First-principles data

Fe<sub>8</sub>Zn<sub>5</sub>B<sub>4</sub> (Cmmm) by DFT-PBE -> total magnetic moment per atom 0.51 Bohr magnetons per atom
TaW<sub>2</sub>N<sub>3</sub> (R32), using the TaNb<sub>2</sub>N<sub>3</sub> cell parameters by optB88-vdW -> density of states within about 0.2 eV of the Fermi energy 0.500 states/eV per atom
Hg<sub>4</sub>SSe<sub>3</sub> (Pm) by PET-MAD-S 1.6+D3(BJ) (machine-learned potential) -> bulk modulus B<sub>0</sub> 51 GPa
Ba<sub>3</sub>SrTa<sub>2</sub>O<sub>9</sub> (P6<sub>3</sub>/mmc), -2.4% biaxial strain parallel to (10-10), zero out-of-plane strain by DFT-r2SCAN -> ⟨d<sub>NN</sub>⟩ 2.145 Å, min. Ba–1NN distance 2.762 Å, maximum distance from Ba to its first-shell neighbors 3.028 Å
HfSiSe (P4/nmm) by DFT-PBE -> lowest optical phonon frequency at Γ (imaginary shown as negative) 91.28 1/cm
SiSn (Fm-3m) by DFT-PBEsol -> ΔH<sub>f</sub> 0.27 eV per atom
B1 MgTe by PBEsol+D3(BJ) -> calculated minimum direct band gap 2.314 eV; vs experimental value: MgTe (F-43m): band gap = 3.5 eV (quoted in the Experimental column of Table 1)
LiMoN2 (R3m), +2% biaxial strain in the (10-10) plane, other dimensions held by SevenNet-l3i5 (machine-learned potential) -> strain-induced change in total energy 6.539 meV atom⁻¹, average in-plane stress (tensile positive) 5.139 GPa
CdMgCl₄, free-standing 2D crystal by DFT-PBE -> calculated band gap E<sub>g</sub> 4.17 eV
tetragonal BiFeO<sub>3</sub> by AM05 (remark: doubtful: it includes the strain energy of another functional's geometry) -> ΔH<sub>f</sub> -1.19 eV per atom
alpha-FeSi<sub>2</sub>, under uniaxial strain of -0.75% in the [100] direction by DFT-PBE -> c 5.160 Å, mass density 4.930 g/cc, ⟨d<sub>NN</sub>⟩ 2.353 Å, min. Fe–1NN distance 2.375 Å, maximum distance from Fe to its first-shell neighbors 2.375 Å, mean transverse strain ε<sub>trans</sub> 0.136 %; vs experimental value: unstrained FeSi2 (tetragonal, P4/mmm): density = 4.75 g/cm³; unstrained FeSi2 (α, P4/mmm): a = 2.69, c = 5.13 Å
HfO<sub>2</sub> (P4<sub>2</sub>/nmc), +1.6% biaxial strain parallel to (001) by DFT-PBEsol -> ⟨ε<sub>∞</sub>⟩ 5.151; vs experimental value: unstrained HfO2 (phase not stated): electronic permittivity = 4 (from refractive index squared)
Sc<sub>2</sub>GaN<sub>3</sub> (P-3m1), -2.4% strain along [11-20], no Poisson relaxation by PET-MAD-S 1.6 (machine-learned potential) -> strain-induced change in total energy 8.931 meV atom⁻¹, σ (uniaxial, tension positive) -11.41 GPa
Cu2MnBr6, sheet by DFT-PBE (remark: doubtful) -> largest atomic spin magnetic moment 3.361 μB
NaCl-type GdN by r²SCAN+D3(BJ) -> density of states within about 0.2 eV of the Fermi energy 0.031 states/eV per atom, spin polarisation of the electronic states near the Fermi level 99.91 %, largest atomic spin magnetic moment 6.791 μB; vs experimental value: GdN (Fm-3m): ordered moment = 7 μB (film, 79.4 nm, for Gd, SQUID saturation magnetisation)
BaSrCuO<sub>3</sub> (Imm2) by AM05 (remark: doubtful: it includes the strain energy of another functional's geometry) -> ΔH<sub>f</sub> -2.16 eV per atom
Zr4C3N (Pm-3m), on the lattice of Ti4C3N by PET-MAD-S 1.6 (machine-learned potential) -> bulk modulus B<sub>0</sub> 551 GPa
Hg2Zn2S3Se (P3m1) by PET-OMat-S (machine-learned potential) -> elastic constant C<sub>44</sub> 20.71 GPa, polycrystalline Poisson's ratio ν (Hill average) 0.321, longitudinal sound velocity v<sub>l</sub> (polycrystalline) 3.681 km/s, polycrystalline shear wave velocity 1.890 km/s, θ<sub>D</sub>^el 217.7 K
MgHgZnTe<sub>3</sub> (Imm2), under uniaxial strain of -1% in the [010] direction by PBEsol+U -> calculated band gap E<sub>g</sub> 0.71 eV
GeZrO4 (Cmmm) by DFT (LDA) -> m<sub>e</sub>* 0.38 mₑ
Sc<sub>3</sub>AlN<sub>4</sub> (C2/m), +2.25% shear deformation between [100] and [010] by DFT-PBE -> ⟨d<sub>NN</sub>⟩ 2.154 Å, min. Al–1NN distance 2.104 Å, maximum distance from Al to its first-shell neighbors 2.187 Å
Cd<sub>2</sub>AsI (P-6m2) by DFT-r2SCAN -> density of states within about 0.2 eV of the Fermi energy 0.182 states/eV per atom, average v<sub>F</sub> 4.658 10⁵ m/s
Ag<sub>2</sub>FeGeO<sub>4</sub> (Pc) by PBE+U -> total magnetic moment per atom 0.50 Bohr magnetons per atom
CrNbO<sub>4</sub> (I-4m2), +2% biaxial strain parallel to (001) by DFT-PBEsol -> volume 12.1 A^3/atom
CdZnS<sub>2</sub> (P3m1), +3% biaxial strain parallel to (0001), zero out-of-plane strain by Stillinger-Weber (force field) -> strain-induced change in total energy 22.86 meV atom⁻¹, average in-plane stress (tensile positive) 5.225 GPa
HgCdSeTe (Amm2) by PET-OMat-S (machine-learned potential) -> ΔH<sub>f</sub> -0.20 eV per atom
β-GaS (P63/mmc) by PBE+D3(BJ) -> unit-cell edge length a 3.587 Å, c 15.42 Å, mass density 3.936 g/cc, ⟨d<sub>NN</sub>⟩ 2.340 Å, min. S–1NN distance 2.340 Å, maximum distance from S to its first-shell neighbors 2.340 Å; vs experimental value: a = 3.59, c = 15.44 Å (α, hexagonal), density = 3.86 g/cm³ (298 K)
Mg<sub>4</sub>GeSiO<sub>8</sub> (F-43m) by DFT-PBEsol -> ΔH<sub>f</sub> -2.66 eV per atom
WSSe, 2D sheet, strained +0.75% along both in-plane axes by MACE-MPA-0 (machine-learned potential) (remark: without LO-TO splitting) -> highest optical phonon frequency at Γ 394 1/cm
HfTiV<sub>2</sub>N<sub>4</sub> (P2/m), +1% biaxial strain parallel to (001) by MACE-MPA-0 (machine-learned potential) -> volume 9.7 A^3/atom
Cd<sub>2</sub>SSe (P4/mmm) by DFT-r2SCAN -> Hill shear modulus 36.18 GPa, VRH-averaged elastic modulus E 93.63 GPa, elastic constant C<sub>11</sub> 123.0 GPa, elastic constant C<sub>12</sub> 54.39 GPa, elastic constant C<sub>13</sub> 49.45 GPa, elastic constant C<sub>33</sub> 129.7 GPa
CrMoN<sub>2</sub> (P6<sub>3</sub>/mmc), +2.4% biaxial strain parallel to (0001) by optB88-vdW -> volume 9.4 A^3/atom